Computed values

Q: What does rev-vdW-DF2 give for La4CuGa (No. 123)?
A: The mean density of states in a window of roughly ±0.2 eV centred on E_F is 1.065 states/eV per atom.

Task: estimate the HSE12 result for TiIrRhCd (No. 216).
Answer: mean density of states in a window of roughly ±0.2 eV centred on E_F 0.090 states/eV per atom

Q: What does hybrid DFT (HSE06) give for TaNb2VC4 (No. 156) (on the lattice of TaNb2SiC4)?
A: The mean density of states in a window of roughly ±0.2 eV centred on E_F is 0.275 states/eV per atom.

Q: What does r2SCAN+SOC give for Sr4SbAs (No. 123)?
A: The mean density of states in a window of roughly ±0.2 eV centred on E_F is 0.468 states/eV per atom.

Q: What does DFT (LDA) give for WCo2GeSi2 (P4mm)?
A: The mean density of states in a window of roughly ±0.2 eV centred on E_F is 0.620 states/eV per atom.

Task: estimate the TM result for RhCu (No. 129).
Answer: mean density of states in a window of roughly ±0.2 eV centred on E_F 0.996 states/eV per atom and mean Fermi velocity ⟨v_F⟩ 2.908 10⁵ m/s

Task: estimate the DFT-PBEsol result for HfTe (No. 187) (at 2 GPa).
Answer: mean density of states in a window of roughly ±0.2 eV centred on E_F 0.119 states/eV per atom

Q: What does SCAN+rVV10 give for BaCaZnMg (F-43m)?
A: The mean density of states in a window of roughly ±0.2 eV centred on E_F is 0.866 states/eV per atom and the mean Fermi velocity ⟨v_F⟩ is 3.701 10⁵ m/s.

Q: What does DFT (r2SCAN) give for VMoPt4 (No. 47) (on the lattice of NbMoPt4)?
A: The mean density of states in a window of roughly ±0.2 eV centred on E_F is 0.656 states/eV per atom.

Task: estimate the r2SCAN+SOC result for NbLiCu4 (No. 216).
Answer: mean density of states in a window of roughly ±0.2 eV centred on E_F 0.651 states/eV per atom

Q: What does DFT-PBEsol give for CoNiCuSn2 (P3m1)?
A: The mean density of states in a window of roughly ±0.2 eV centred on E_F is 0.568 states/eV per atom.

Task: estimate the WC result for YZrBi (No. 139) (on the lattice of ScZrBi).
Answer: mean density of states in a window of roughly ±0.2 eV centred on E_F 0.813 states/eV per atom

Task: estimate the DFT (r2SCAN) result for CaLaAu4 (No. 44).
Answer: mean density of states in a window of roughly ±0.2 eV centred on E_F 0.537 states/eV per atom

Q: What does WC give for Au7Sn (No. 225) (on the lattice of Pt7Sn)?
A: The mean density of states in a window of roughly ±0.2 eV centred on E_F is 0.293 states/eV per atom.

Q: What does WC give for ScGa3 (Fm-3m)?
A: The mean density of states in a window of roughly ±0.2 eV centred on E_F is 0.686 states/eV per atom and the mean Fermi velocity ⟨v_F⟩ is 6.604 10⁵ m/s.

Q: What does hybrid DFT (HSE06) give for Sc2HfO2 (Immm)?
A: The mean density of states in a window of roughly ±0.2 eV centred on E_F is 0.353 states/eV per atom, the Hill shear modulus is 91.84 GPa, the Young's modulus (Voigt–Reuss–Hill average) is 231.0 GPa, the Poisson's ratio (Voigt–Reuss–Hill average) is 0.257, the longitudinal wave velocity of the polycrystalline aggregate is 6.176 km/s and the polycrystalline transverse sound velocity is 3.530 km/s.

Q: What does v2-sregTM give for MnSn2 (No. 123) (remark: not the ground state)?
A: The mean density of states in a window of roughly ±0.2 eV centred on E_F is 0.678 states/eV per atom, the mean Fermi velocity ⟨v_F⟩ is 5.519 10⁵ m/s, the spin polarisation near the Fermi level is -32.34 % and the largest local magnetic moment (spin contribution) is 3.528 Bohr magnetons.
In the lab, MnSn2 (I4/mcm) shows an ordered moment of 2.33 μB (for Mn, neutron diffraction).

Q: What does LAK give for YGaH6 (R-3m) (-1% biaxial strain in the (0001) plane)?
A: The mean density of states in a window of roughly ±0.2 eV centred on E_F is 0.056 states/eV per atom.

Q: What does AM05 give for CaRuNiGa2 (No. 119)?
A: The mean density of states in a window of roughly ±0.2 eV centred on E_F is 0.346 states/eV per atom.

Task: estimate the vdW-DF-cx result for ZrRh2Au (No. 123).
Answer: mean density of states in a window of roughly ±0.2 eV centred on E_F 0.818 states/eV per atom and mean Fermi velocity ⟨v_F⟩ 3.176 10⁵ m/s

Q: What does DFT (LDA) give for CaRuNiSi2 (No. 119) (on the lattice of CaRuPtSi2)?
A: The mean density of states in a window of roughly ±0.2 eV centred on E_F is 0.486 states/eV per atom.

Q: What does LDA (VWN) give for W2RuCu (No. 65) (on the lattice of W2RuPt)?
A: The mean density of states in a window of roughly ±0.2 eV centred on E_F is 0.641 states/eV per atom.

Q: What does rMGGAC give for Co2Al3 (No. 139)?
A: The mean density of states in a window of roughly ±0.2 eV centred on E_F is 0.269 states/eV per atom, the spin polarisation near the Fermi level is 51.37 % and the largest local magnetic moment (spin contribution) is 0.821 Bohr magnetons.

Task: estimate the HISS result for TaW2Mo (No. 71) (at 8 GPa).
Answer: mean density of states in a window of roughly ±0.2 eV centred on E_F 0.299 states/eV per atom and mean Fermi velocity ⟨v_F⟩ 8.524 10⁵ m/s